Computed values

Ga3PSe3 (Pmn21, No. 31) / HSE06 / HSE06 mean effective mass m* of the heavier charge carrier 0.77 m0
Hf6N5 (C2/m, No. 12) / PBEsol / magnetic moment 0.00 μB per atom
Ba3IrO5 (Immm, No. 71), (001) slab / r2SCAN / E_surf 0.73 J m-2
YPd2Au4 (I4/mmm, No. 139) / r2SCAN / magnetic moment 0.00 μB per atom
platinum(IV) selenide (PtSe2) (P-3m1, No. 164), temperature: 300 / Boltzmann equation in r2SCAN+rVV10 (remark: without scattering by electrons) / orientationally averaged κ_lat at 300 K from r2SCAN 36.97 W/m·K / lattice contribution to the thermal conductivity along the least conducting axis at 300 K, calculated by solving the BTE with the r²SCAN functional 2.98 W/m·K / ratio of κL in the most conductive direction to that in the least conductive at 300 K (Boltzmann transport, r²SCAN) 18.10 [measured: thermal conductivity 4.6 W/(m K) (give or take 0.7, along c, at room temperature, by frequency-domain thermoreflectance, on a bulk crystal)]
Na9ScMo6O24 (R-3, No. 148), (11-20) slab / r2SCAN (remark: perhaps lowered by a distortion) / E_surf 0.40 J m-2
K2SnBi (Pbcm), (100) surface / r2SCAN / electron work function 1.40 eV
Sr2N (R-3m) / r2SCAN / resistivity × mean free path (ρλ) 37.4 10⁻¹⁶ Ω m² / minimum ρλ over the transport axes 26.1 10⁻¹⁶ Ω m² / ρλ figure of merit along the least favorable axis 279.6 10⁻¹⁶ Ω m² / signed spin polarisation of the current (majority +, minority −) 0.00 %
NiAs-type IrSn / r2SCAN / cell volume per atom 19.4 Å^3/atom [measured: volume 19.05 Å³/atom (diffraction)]
PbSnTeO6 (P-31c, No. 163) / r2SCAN / magnetic moment 0.00 μB per atom
magnesium aluminum oxide spinel, temperature: 600 / r2SCAN / r2SCAN Boltzmann-transport lattice thermal conductivity κl along the best-conducting direction at 600 K 15.42 W/m·K / direction-averaged phonon thermal conductivity of the isotopically pure crystal at 600 K from the Boltzmann transport equation with r2SCAN 15.52 W/m·K / 4ph scattering rate Γ_4ph normalised by the total rate for heat-carrying modes at 600 K (BTE with r2SCAN force constants) 6.0 % / phonon mean free path at 50% cumulative lattice thermal conductivity at 600 K (BTE, r2SCAN) 26.8 nm / κph,a (600 K, r2SCAN BTE) 15.42 W/m·K / r2SCAN lattice thermal conductivity κL in the b direction at 600 K from the phonon Boltzmann equation 15.42 W/m·K
Co2FeO4 (Imma) / r2SCAN+U (remark: without scattering by spins) / κL along a at 300 K (BTE, r2SCAN+U) 32.58 W/m·K / b-axis κL at 300 K from the phonon BTE with r2SCAN+U 31.53 W/m·K / κL along c at 300 K (r2SCAN+U, phonon BTE) 31.02 W/m·K / maximum directional κL at 300 K from the r2SCAN+U phonon Boltzmann transport equation 32.58 W/m·K / κl,avg (300 K, isotopically pure, BTE, r²SCAN+U) 31.77 W/m·K